Formula	Space group	System	Theory	Minimum direct energy gap Eg from HSE06-based G₀W₀ [eV]	Difference between the lowest direct and fundamental band gaps (E_dir − Eg) from G₀W₀ on top of HSE06 [eV]	lab value
ordered Sr2NI0.5Br0.5	R-3m	-	G0W0@HSE06	3.55	0.12	-
magnesium thioaluminate	Pc	start: HSE06	G0W0@HSE06	5.94	0.02	MgAl2S4 (Pnma): band gap = 4.14 eV (single crystal, 300 K, optical energy gap)
Cs2PbBrF5	Cm	-	G0W0@HSE06	6.23	0.02	-
AgHg2InTe4	I-42m	start: HSE06	G0W0@HSE06	0.59	0.00	-